Calculated properties

Q: What does RPBE give for the (010) ordered W$_{0.5}$Mo$_{0.5}$Si$_2$ surface (Cmmm, #65) (15.6 Å thin film)?
A: The work function is 4.4 eV.

Q: What does PBE+rVV10L give for the (0001) Mn$_3$Ir surface (P6$_3$/mmc, #194) (8.1 Å thin film) (remark: doubtful)?
A: The density of states within about 0.2 eV of the Fermi energy is 1.229 states/eV per atom.

Task: estimate the MACE-MPA-0 (machine-learned potential) result for Al4AsP3 (P-43m).
Answer: isotropic shear modulus μ (Hill approximation) 43.10 GPa, Hill-averaged Young's modulus 112.3 GPa, maximum phonon frequency at Γ (simulation cell) 402.1 1/cm, energy of mixing ΔE$_{mix}$ (reference states: AlAs and AlP, both in space group F$\bar{4}$3m) 4.234 meV atom⁻¹, isotropic Poisson ratio (VRH) 0.302 and empirically estimated Vickers hardness 6.509 GPa

Q: What does GGA-PBE give for the (010) α-HGaO$_2$ surface (6.0 Å thin film)?
A: The IP is 7.4 eV.

Task: estimate the PBE+D3(BJ) result for a sheet of SnSSe (P3m1, #156) (4L).
Answer: calculated bandgap energy 0.7 eV
Measurements on SnSSe (alloy, P-3m1) find a band gap of 1.59 eV (nanostructure, diffuse reflectance).

Q: What does r²SCAN give for A15 Zr$_3$Au?
A: The density of states within about 0.4 eV of the Fermi energy is 0.889 states/eV per atom.

Q: What does GGA-PBEsol give for YScAl$_4$N$_6$ (Pm, #6)?
A: The hole conductivity effective mass (directional harmonic mean) is 0.433 m0 and the energy of mixing ΔE$_{mix}$ (reference states: YSc$_5$N$_6$ and YAl$_5$N$_6$, both in space group P2/m) is 82.50 meV atom⁻¹.

Q: What does PET-OMat-S (machine-learned potential) give for In incorporated on the Pb sublattice ($\mathrm{In_{Pb}}$) in PbSn (R$\bar{3}$m, #166) (1 of 16 replaced)?
A: The substitutional energy is -0.1 eV.

Q: What does SevenNet-l3i5 (machine-learned potential) give for Ga2AlInO6 (R3)?
A: The isotropic shear modulus μ (Hill approximation) is 84.83 GPa, the Hill-averaged Young's modulus is 221.2 GPa, the maximum phonon frequency at Γ (simulation cell) is 653.1 1/cm, the energy of mixing ΔE$_{mix}$ (reference states: GaAlO$_3$ and GaInO$_3$, both in space group R$\bar{3}$) is 30.44 meV atom⁻¹, the isotropic Poisson ratio (VRH) is 0.304 and the longitudinal sound speed in the polycrystalline material is 7.067 km/s.

Task: estimate the r²SCAN result for a neutral Sn antisite on the Ge site ($\mathrm{Sn_{Ge}}$) (site 5 of 6) in ordered Sn$_{0.25}$Ge$_{0.75}$ (P3m1, #156) (32-atom host supercell, Ge-rich regime).
Answer: formation energy E$_f$ -0.3 eV

Q: What does PET-OMAD-S (machine-learned potential) give for the (11$\bar{2}$0) ordered Ta$_{0.5}$Nb$_{0.5}$C surface (P$\bar{6}$m2, #187) (4.5 Å thin film)?
A: The specific surface energy is 2.6 J/m².

Task: estimate the HSE06@PBE result for GeSi$_2$N$_4$ (Pm, #6).
Answer: calculated maximum bandgap in the neighbourhood of the Fermi energy 5.044 eV and calculated energy separation between the highest filled and lowest empty states 5.044 eV

Q: What does GGA-PBE give for Cd incorporated on the Zn sublattice ($\mathrm{Cd_{Zn}}$) (12-fold site) in γ-Ag$_5$Zn$_8$ (1 of 16 replaced) (remark: doubtful: the k-mesh, or the interpolation on it, may be too coarse)?
A: The density of states within about 0.4 eV of the Fermi energy is 0.197 states/eV per atom.

Task: estimate the GGA-PBEsol result for the (11$\bar{2}$0) GaAl$_2$Sb$_3$ surface (P3m1, #156) (4.4 Å thin film).
Answer: E$_{vac}$ − E$_{CBM}$ 3.6 eV

Task: estimate the PET-OMat-S (machine-learned potential) result for CoPtNi$_6$Si$_8$ (Pm, #6).
Answer: heat of formation -0.5 eV atom⁻¹

Task: estimate the GGA-PBEsol result for the neutral O vacancy ($\mathrm{V_{O}}$) (6-fold site) in orthorhombic SrCuO$_2$ (32-atom simulation cell, with respect to the elemental phases).
Answer: formation energy E$_f$ 3.9 eV